SevenNet-l3i5 (machine-learned potential) gives W2ZrSi2 (I4/mmm) a min. optical phonon freq. at Γ (imag. as negative) of 62.86 cm^-1.

PBE0@PBE gives ordered In0.5Ga0.5N (P3m1) (uniaxial [11-20] strain of -2%) a computed bandgap of 1.90 eV. In experiments on In0.5Ga0.5N (alloy, wurtzite, P63mc), the band gap is 1.75 eV (film, 295 K, optical absorption).

DFT-PBEsol gives a 2D slab of ordered GeS0.5Se0.5 a cell parameter a of 3.848 angstrom, a lattice parameter b of 4.038 angstrom, a ⟨d_NN⟩ of 2.443 angstrom, a distance between the outermost atomic planes of 2.493 angstrom, a shortest Ge–X distance (X in the first shell) of 2.371 angstrom and a longest Ge–neighbour distance in the first coordination sphere of 2.640 angstrom.

PBEsol+D3(BJ) gives PbO (P4/nmm) (in the SnO lattice) a computed bandgap of 0.00 eV. As measured, unstrained PbO (tetragonal, P4/nmm) has a band gap of 1.9 eV (indirect).

DFT-PBE predicts that ilmenite-type MgSiO3 (-1% (0001) biaxial strain) has an electron effective mass of 0.39 m_e.

DFT-r2SCAN predicts that AuCu5Sn6 (P-3m1) has a V/N of 19.3 Å³ per atom.

DFT-r2SCAN gives siderite (FeCO3) (uniaxial [1-100] strain of +3%) a maximum atom-resolved spin moment of 3.674 μB, a strain energy of -40.17 meV per atom and a tension-positive uniaxial stress of 3.485 GPa. In experiments on unstrained FeCO3 (calcite type, R-3c), the ordered moment is 5 μB (for Fe, neutron diffraction).

PET-MAD-S 1.6 (machine-learned potential) gives AuInSn2 (P-3m1) a C44 of 13.37 GPa, a Voigt-Reuss-Hill Poisson ratio ν_VRH of 0.358, an isotropic aggregate V_P of 2.708 km s⁻¹, a polycrystalline transverse sound velocity of 1.274 km s⁻¹ and a Debye temperature derived from elastic moduli of 143.5 K.

DFT-PBEsol gives Rh (Fm-3m) a calculated density of 12.66 g/cm^3, a ⟨d_NN⟩ of 2.673 angstrom, a cell parameter a of 3.780 angstrom and an average Rh-site bond length (12 nearest neighbors) of 2.673 angstrom. Measurements on Rh (Fm-3m) find a density of 12.4 g/cm³ (cubic) and a = 3.82 Å (fcc).

DFT-PBE gives ordered Cd0.5Zn0.5Al2O4 (F-43m) a cell parameter a of 8.337 angstrom, a calculated density of 4.742 g/cm^3 and a ⟨d_NN⟩ of 1.958 angstrom.

DFT-PBE gives Pt4Ni2CuAgAl8 (Imm2) (+3% biaxial (001) strain at constant perpendicular cell length) (remark: doubtful) a strain energy of 23.85 meV per atom.

DFT-PBE predicts that Ni3Hg2Ga (P4/mmm) (remark: without LO-TO splitting) has a highest-frequency Γ mode without LO–TO splitting of 202 cm^-1.

DFT-PBEsol predicts that Ba2H3NO6 (P-62m) (uniaxial [0001] strain of +1%) has a computed smallest valence-to-conduction band gap at the same k-point of 2.568 eV.

PET-OMAD-S (machine-learned potential) gives ordered Hf0.5Ti0.5TaSi4 (Pm) a polycrystalline shear modulus in the Voigt-Reuss-Hill approximation of 83.26 GPa, an isotropic Young's modulus in the Voigt–Reuss–Hill (VRH) scheme of 210.4 GPa, a Voigt-Reuss-Hill Poisson ratio ν_VRH of 0.263, an isotropic aggregate V_P of 5.822 km s⁻¹, a polycrystalline transverse sound velocity of 3.301 km s⁻¹ and a Debye temperature derived from elastic moduli of 445.9 K.

PET-MAD-S 1.6 (machine-learned potential) predicts that beta-HgS (F-43m) has a V/N of 26.1 Å³ per atom. Experimentally, it has a volume of 25.05 Å³/atom (diffraction).

DFT-PBEsol gives WRu4Ir (Amm2) (-3.6% uniaxial strain along [100]) a longest W–neighbour distance in the first coordination sphere of 2.792 angstrom and a strain averaged over the two transverse directions of 1.078 %.

GLLB-SC gives ordered Sn0.0625Si0.4375Ge0.5 (Pm) (+2% (100) biaxial strain) a computed bandgap of 0.37 eV.

GLLB-SC gives ordered Sn0.5Ge0.5S (Pmn2_1) (remark: doubtful) an electron effective mass of 0.27 m_e.

DFT-PBE predicts that CoAg2Al (P3m1) (spin polarization neglected) has a cell parameter a of 2.843 angstrom, a unit cell dimension c of 8.699 angstrom, a calculated density of 8.229 g/cm^3 and a ⟨d_NN⟩ of 2.585 angstrom.

MS2 predicts that hexagonal close-packed Ta has a density of states N(E) averaged over approximately E_F ± 0.2 eV of 1.238 states/eV per atom and an E − E_bcc of 295.9 meV per atom.

DFT-PBE predicts that PbFCl (P63/mmc) (-1% uniaxial strain along [0001]) has a min. optical phonon freq. at Γ (imag. as negative) of 27.94 cm^-1, a direction-averaged optical dielectric constant of 4.562, a n_avg (long-wavelength limit, mean over directions) of 2.136 and a n_e − n_o of -0.007. Experimentally, unstrained PbFCl (matlockite, P4/nmm) has a refractive index of 2.1 (at 589 nm).

DFT-PBEsol predicts that CuAlTi2O6 (R3) (remark: doubtful) has a harmonic average of the effective mass of holes over crystal directions of 4.139 m_e.

MACE-MPA-0 (machine-learned potential) gives ordered HfS0.5Se1.5 (C2) a polycrystalline shear modulus in the Voigt-Reuss-Hill approximation of 8.03 GPa, an isotropic Young's modulus in the Voigt–Reuss–Hill (VRH) scheme of 19.10 GPa, a Voigt-Reuss-Hill Poisson ratio ν_VRH of 0.190, an isotropic aggregate V_P of 2.004 km s⁻¹, a polycrystalline transverse sound velocity of 1.240 km s⁻¹ and a Debye temperature derived from elastic moduli of 126.7 K.

MACE-MPA-0 (machine-learned potential) gives GaSc3O6 (R-3) (at 3 GPa) a V/N of 11.8 Å³ per atom.